Q: What does r²SCAN give for AuCa2Zn3 (Cm, #8)?
A: The theoretical band-gap energy is 0.00 eV.

Task: estimate the HSE06+D3 result for C2CsF6NO4S2 (C2/c, #15).
Answer: theoretical band-gap energy 8.02 eV

Measurements on LaCoO3 (R-3c) find a band gap of 0.3 eV (at an unstated temperature, by optical conductivity).
Task: estimate the HSE06 result for lanthanum cobaltite (C2/c, #15).
Answer: theoretical band-gap energy 2.39 eV

Q: What does HSE06 give for Cr3O8Zn2 (P63mc, #186)?
A: The theoretical band-gap energy is 1.98 eV.